Calculated properties

crystal  symmetry  system  experiment  method  remark  calculated energy band gap [eV]
Ru3Co2Ni  #164  -  -  optB86b-vdW  -  0.00
MgCd4S3Se2  Cm  on the lattice of MgPb4S3Se2  -  PBE0@PBE  -  2.31
Cu3Au-type ZrIr3  -  under biaxial strain of +0.5% in the (001) plane  -  GGA-PBE  -  0.00
KYS2  #166  -1.5% [1-100] uniaxial strain  KYS2 (R-3m): band gap = 4.01 eV (doped, band edge in photoluminescence excitation)  HSE06@PBE  -  3.35
scandium tantalate (ScTaO4)  #2  -  -  GGA-PBEsol  -  3.38
ordered Sn0.2Ge0.8Se0.4Te0.6  #8  -  -  GGA-PBEsol  doubtful: the gap is so narrow that the bands may be crossed or inverted  0.07
Na2SrGeS4  #121  under uniaxial strain of +3% in the [001] direction, other dimensions fixed  unstrained Na2SrGeS4 (trigonal): band gap = 3.8 eV  HSE06@PBE  -  3.60
NiCuIn  P3m1  at 15 GPa  -  GGA-PBEsol  -  0.00
Sn4S5Se3  Cm  -0.8% uniaxial strain along [100]  unstrained SnS1.25Se0.75 (alloy, P-3m1): optical gap = 1.71 eV (300 K, piezoreflectance)  HSE06@PBE  -  1.20
cadmium telluride (CdTe)  -  -1% [111] uniaxial strain  unstrained CdTe (zincblende, F-43m): band gap = 1.49 eV (298 K, direct)  HSE  -  1.38
As3N5  Imm2  -1.2% biaxial strain in the (100) plane  -  DFT-LDA  -  1.19
ordered Zr0.4Ti0.6N  #12  +1.5% equibiaxial strain in (001), other strain components zero  -  DFT-LDA  -  0.00
Zr2TiO6  P-3m1  at 3 GPa  -  GGA-PBE  -  1.92
8H-silicon carbide  -  -  band gap = 2.86 eV (8H, indirect, exciton gap)  HSE06@PBE  -  2.69
cubic perovskite PbSnO3  Pm-3m  -  PbSnO3 (Fd-3m): band gap = 2.8 eV (powder, UV-vis diffuse reflectance)  r²SCAN  -  2.25
Hf2TiSiO8  #119  -1.2% [110] uniaxial strain  -  AM05  -  3.76